Simulation summary

Q: What does r2SCAN give for tetragonal In2SeS4 (space group I4/m, #87)?
A: The volume is 25 Å³/atom.

Task: estimate the PET-OMAD-S (machine-learned potential) result for tetragonal CaCl2.
Answer: volume 28 Å³/atom
As measured, CaCl2 (Pnnm) has a volume of 28.09 Å³/atom (diffraction).